Crystal  Space group  System  Theory  Remark  Effective mass of electrons [m_0]  measured
cubic perovskite KO3Ta  -  -  DFT-r2SCAN  -  0.42  electron mass = 0.69 m_e (perovskite)
rock-salt PbSe  Fm-3m  +2.25% biaxial strain in the (001) plane, other dimensions held  DFT-PBE  -  0.13  unstrained PbSe (Fm-3m): electron mass = 0.07 m_e (300 K)
monoclinic BaBrNSr  P2/m  -  DFT (LDA)  -  0.53  -
trigonal Al2GaN3  P3m1  -  DFT-PBEsol  doubtful  0.25  -
tetragonal Al2As2InP  I-4m2  biaxially strained by -0.75% in the (001) plane  DFT-r2SCAN  -  0.34  -
half-Heusler TiNiSn  F-43m  at 7.5 GPa  MS2  -  0.66  TiNiSn (half-Heusler, F-43m): electron mass = 1.9 m_e (polycrystal, 1.3e+19 carriers per cm³, 298 K, density-of-states, derived from Seebeck coefficient and carrier density, minor Ti6Sn5 and Sn phases, Seebeck and Hall)
rhombohedral AsCNaO  R3m  -  MS2  -  0.66  -
Ca2Si  Fm-3m  -  DFT-PBEsol  -  0.37  -
cubic OZn  F-43m  uniaxially strained by -1.2% along [110]  DFT-PBEsol  -  0.12  unstrained OZn (P63mc): electron mass = 0.3 m_e
zinc-blende AlP  F-43m  biaxially strained by -0.5% in the (001) plane  PBE+D3  -  0.33  -
WZ AlAs  -  -  DFT-PBE  doubtful  0.19  AlAs (F-43m): electron mass = 0.35 m_e (density-of-states, approximate)
beta-Li3Sb  -  biaxially strained by +1.6% in the (001) plane  PBEsol+D3(BJ)  -  0.36  -
trigonal GaN2Y  P3m1  biaxially strained by -3% in the (0001) plane  DFT-PBE  -  0.16  -
berndtite (S2Sn)  P-3m1  biaxially strained by -0.75% in the (0001) plane  PBE+D3(BJ)  -  0.38  -
cubic F2Hg  -  at 6 gigapascals  DFT-PBE  -  0.28  -
cubic TeZn  -  at 0.5 gigapascals  LAK  -  0.11  TeZn (F-43m) at ambient pressure: electron mass = 0.12 m_e (weighted average over directions)
rhombohedral BrKO3  R3m  -  DFT-PBEsol  -  0.65  -
GeSi3  P3m1  -0.8% biaxial strain in the (0001) plane  DFT-r2SCAN  doubtful  0.27  -
zinc-blende CdTe  F-43m  -  DFT-PBE  -  0.05  electron mass = 0.11 m_e (zincblende, 300 K)
ilmenite-type GeMgO3  R-3  -  DFT (LDA)  -  0.34  -
trigonal AlN2Y  P3m1  biaxially strained by +3% in the (0001) plane  DFT (LDA)  -  0.23  -
tetragonal ordered Ge0.5Si0.5C  P-4m2  -  DFT-PBE  -  0.31  -
cuprite Cu2O  -  at 16 gigapascals  TPSS  -  0.97  Cu2O (Pn-3m) at ambient pressure: electron mass = 0.99 m_e
GaAlO3  R3m  -  DFT (LDA)  doubtful: it relaxed to a cell whose proportions differ from the given one's by over 8%  0.32  -